Computed values

Crystal & Space group & Case & Method & Remark & Result & measured \\
\hline
trigonal InSbNAs & P3m1, trigonal & - & PET-OMat-S (machine-learned potential) & - & K$_{0}$ 60 GPa & - \\
hexagonal LaCl3 & P63/m & at 6 GPa & r2SCAN & - & relative volume change -12.10 % & - \\
trigonal Pb$_{2}$SbBr & P3m1, trigonal & (0001) in-plane biaxial strain of +1.5% & PBE & - & total energy per atom referenced to zero strain 1.673 meV/atom; ⟨σ$_{∥}$⟩ (tension positive) 0.460 GPa & - \\
rhombohedral CdZnO$_{2}$ & R3m, rhombohedral & (11$\bar{2}$0) in-plane biaxial strain of +0.5% & SevenNet-l3i5+D3(BJ) (machine-learned potential) & without LO-TO splitting & top zone-centre optical mode 535 cm⁻¹ & - \\
rhombohedral Fe$_{2}$CoNi$_{2}$ & R$\bar{3}$m, rhombohedral & - & MACE-MPA-0 (machine-learned potential) & - & G$_{H}$ 74.90 GPa; isotropic Young's modulus in the Voigt–Reuss–Hill (VRH) scheme 197.4 GPa; C$_{11}$ 301.2 GPa; C$_{12}$ 124.2 GPa; C$_{13}$ 101.6 GPa; C$_{33}$ 373.1 GPa & - \\
Cs3KRb2Cl3Br3 & Cmm2 & +1.2% biaxial strain in the (010) plane & PBE & - & CBM effective mass 0.35 mₑ & - \\
rhombohedral Al$_{3}$Nb$_{3}$N$_{8}$ & R$\bar{3}$m, rhombohedral & - & PET-OMAD-S (machine-learned potential) & without LO-TO splitting & top zone-centre optical mode 903 cm⁻¹ & - \\
cubic MoCo$_{2}$ & Fd$\bar{3}$m, cubic & - & PBE & - & E$_{f}$ 0.03 eV per atom & - \\
rhombohedral strontium subnitride & R$\bar{3}$m, rhombohedral & constrained to the Ca$_{2}$N lattice & PBEsol & - & density of states N(E) averaged over approximately E$_{F}$ ± 0.2 eV 0.353 states/eV per atom; mean Fermi speed 4.227 10⁵ m/s & - \\
monoclinic Ba$_{2}$As$_{2}$O$_{5}$ & P2$_{1}$/c, monoclinic & - & PBE & - & mean distance d$_{avg}$ of the 4 nearest atoms from the As site 2.113 Å & - \\
tetragonal Pb$_{3}$HfTi$_{2}$O$_{9}$ & P4/mmm, tetragonal & - & PBE & - & cell volume per atom 13.1 A^3/atom & - \\
orthorhombic PtPd & Imma, orthorhombic & - & WC & doubtful & density of states N(E) averaged over approximately E$_{F}$ ± 0.4 eV 1.582 states/eV per atom & - \\
FePtNi2 & R-3m & -1% uniaxial strain along [0001] & SevenNet-l3i5 (machine-learned potential) & - & total energy per atom referenced to zero strain 1.136 meV/atom; σ (uniaxial, tension positive) -2.928 GPa & - \\
rocksalt silver chloride & - & initial structure: P21/m & PBE+D3(BJ) & - & calculated E$_{g}$ 0.88 eV & band gap = 3.2 eV (298 K) \\
ZrSeTe & - & two-dimensional crystal & PBEsol & - & calculated E$_{g}$ 0.24 eV & - \\
cubic rhodium triantimonide & Im$\bar{3}$, cubic & - & r2SCAN & - & cell volume per atom 25.2 A^3/atom & volume = 24.59 Å³/atom (diffraction) \\